ScTi3V4W4B8C4 (#38) by PBEsol -> volume per atom 10.0 Å^3/atom
HfTaNb2P3S (#156) by r2SCAN -> volume per atom 16.3 Å^3/atom
Ir5BeZn2GaAl (P4mm) by r2SCAN -> volume per atom 13.0 Å^3/atom
Hf4Ir2In5 (#10) by r2SCAN -> volume per atom 20.9 Å^3/atom
KY3ThCoNi2C9 (#31) by r2SCAN -> volume per atom 14.5 Å^3/atom
Hf6PtAlSb (#174) by r2SCAN -> volume per atom 20.7 Å^3/atom
Nd2PtSi3 (#180) by r2SCAN -> volume per atom 21.0 Å^3/atom
Mn7Fe2Co3Ni6 (#123) by r2SCAN -> volume per atom 12.2 Å^3/atom
thallium monoselenide (TlSe) (#225) by r²SCAN+rVV10 -> volume per atom 26.6 Å^3/atom; vs measured: TlSe (I4/mcm): volume = 28.02 Å³/atom (diffraction)
α-Al2O3 (R-3c) by r2SCAN -> volume per atom 8.5 Å^3/atom; vs measured: volume = 8.47 Å³/atom (300 K, diffraction)
low cristobalite (silicon dioxide) by r2SCAN -> volume per atom 14.4 Å^3/atom; vs measured: volume = 14.27 Å³/atom (diffraction)
BeZn2P2 (#122) by r2SCAN -> volume per atom 16.6 Å^3/atom
NH4Lu2Be2F11 (R3) by r2SCAN -> volume per atom 10.9 Å^3/atom
3C-silicon carbide (#216) by r2SCAN -> volume per atom 10.3 Å^3/atom; vs measured: volume = 10.35 Å³/atom (diffraction)
Nb9Zn3Ga2C4 (P-6m2) by r2SCAN -> volume per atom 14.9 Å^3/atom
HfTi3N (#221) by r2SCAN -> volume per atom 15.1 Å^3/atom
Ti3Zn (#221) by r2SCAN -> volume per atom 16.1 Å^3/atom
LiCuMg3S4 (#160) by r2SCAN -> volume per atom 16.5 Å^3/atom
Nb6CN2 (#149) by r²SCAN+rVV10 -> volume per atom 13.6 Å^3/atom
Ta4C2N (#194) by r²SCAN+rVV10 -> volume per atom 12.1 Å^3/atom
PaNi2OsBe2 (Cmmm) by LDA -> volume per atom 12.2 Å^3/atom
BeZnGa4SnGeP8 (P-42m) by r2SCAN -> volume per atom 20.1 Å^3/atom
Zr3P (#62) by PBEsol -> volume per atom 19.2 Å^3/atom
PbGa4O8 (#12) by r²SCAN+rVV10 -> volume per atom 11.8 Å^3/atom